First-principles data

Al4AsN3 [Cm]; r²SCAN; density of states within about 0.2 eV of the Fermi level 0.026 states/eV per atom
AgIn [P-6m2], +2% biaxial strain in the (11-20) plane, other dimensions held; GGA-PBEsol; density of states within about 0.2 eV of the Fermi level 0.297 states/eV per atom; mean Fermi velocity 11.22 10⁵ m/s; mean in-plane stress, positive in tension 2.884 GPa
CoGe [P63/mmc]; r²SCAN; density of states within about 0.2 eV of the Fermi level 0.507 states/eV per atom; mean Fermi velocity 5.469 10⁵ m/s
AlCu [P6̄m2, #187]; rVV10; density of states within about 0.2 eV of the Fermi level 0.249 states/eV per atom; mean Fermi velocity 8.595 10⁵ m/s
VOS [Pmn21]; r²SCAN+rVV10; density of states within about 0.2 eV of the Fermi level 0.337 states/eV per atom; spin polarisation near the Fermi level 86.43 %; largest spin moment on one atom 1.212 μB
TaSSe, 2D form; optB88-vdW; density of states within about 0.2 eV of the Fermi level 0.851 states/eV per atom; mean in-plane Young's modulus of the sheet 99.75 N/m
Ta₂SiGe [Pmmm, #47]; GGA-PBE; density of states within about 0.2 eV of the Fermi level 0.444 states/eV per atom; shear modulus (Hill average) 75.36 GPa; Young's modulus (Hill average) 197.1 GPa
In3Sn [Pmmn]; GGA-PBEsol; density of states within about 0.2 eV of the Fermi level 0.512 states/eV per atom
NbTaAsP [Imm2, #44], uniaxial [010] strain of +0.8%; r²SCAN; density of states within about 0.2 eV of the Fermi level 0.135 states/eV per atom; energy relative to the unstrained cell 0.747 meV/atom; uniaxial stress, positive in tension 1.813 GPa
Pb₃La [Pm3̄m, #221], keeping the LaSn₃ lattice; AM05; density of states within about 0.2 eV of the Fermi level 0.611 states/eV per atom
Sn₄SiGe₅ [Imm2, #44], uniaxial [010] strain of +3%; rSCAN; density of states within about 0.2 eV of the Fermi level 0.073 states/eV per atom
rock-salt SnP [Fm3̄m, #225], uniaxial [001] strain of +3%; GGA-PBE; density of states within about 0.2 eV of the Fermi level 0.339 states/eV per atom; mean Fermi velocity 13.10 10⁵ m/s; energy relative to the unstrained cell 7.546 meV/atom; uniaxial stress, positive in tension 3.700 GPa
SnSi4Ge5 [R3m], +1.6% uniaxial strain along [0001]; GGA-PBE; density of states within about 0.2 eV of the Fermi level 0.078 states/eV per atom
IrPt₃Ge₂Si₂ [Pm, #6], +3% biaxial strain in (010), no Poisson relaxation; GGA-PBEsol; density of states within about 0.2 eV of the Fermi level 0.271 states/eV per atom; energy relative to the unstrained cell 32.50 meV/atom; mean in-plane stress, positive in tension 10.61 GPa
MnCdSeTe [P3m1, #156], keeping the CdZnSeTe lattice; GGA-PBE (remark: doubtful: the average over energy may be far from the value at the Fermi level itself, and can even change the other way); density of states within about 0.2 eV of the Fermi level 0.103 states/eV per atom; spin polarisation near the Fermi level -35.33 %
RuSrO₃ [I4/mcm, #140]; GGA-PBE; density of states within about 0.2 eV of the Fermi level 0.436 states/eV per atom; spin polarisation near the Fermi level -36.42 %; largest spin moment on one atom 1.029 μB; vs observed: RuSrO3 (Pnma): ordered moment = 1.4 μB (for Ru, neutron powder diffraction)
NiFe₂MnB₂ [Fmm2, #42], shear strain of +1.8% between the [100] and [010] directions; r²SCAN; density of states within about 0.2 eV of the Fermi level 0.550 states/eV per atom; spin polarisation near the Fermi level -10.71 %; largest spin moment on one atom 2.567 μB
L12 Ni₃Ge, keeping the Ni₃Si lattice; GGA-PBE (remark: doubtful); density of states within about 0.2 eV of the Fermi level 0.453 states/eV per atom
PtCoSi₂ [P2₁, #4]; DFT-LDA; density of states within about 0.2 eV of the Fermi level 0.405 states/eV per atom
Co₂FeMn [P2/m, #10], +2.4% biaxial strain parallel to (010); DFT-LDA; density of states within about 0.2 eV of the Fermi level 0.933 states/eV per atom; mean Fermi velocity 2.861 10⁵ m/s; spin polarisation near the Fermi level -11.62 %; largest spin moment on one atom 2.841 μB
Zn₃SiSe [P3m1, #156]; r²SCAN; density of states within about 0.2 eV of the Fermi level 0.160 states/eV per atom
SnPtLa₂O₆ [R3̄, #148]; AM05; density of states within about 0.2 eV of the Fermi level 0.422 states/eV per atom
MoTiN₂ [P3̄m1, #164]; revPBE (remark: doubtful: the k-mesh, or the interpolation on it, may be too coarse); density of states within about 0.2 eV of the Fermi level 0.275 states/eV per atom
Al₅Ti₃ [Pmmm, #47], uniaxial [100] strain of -2%; DFT-LDA; density of states within about 0.2 eV of the Fermi level 0.562 states/eV per atom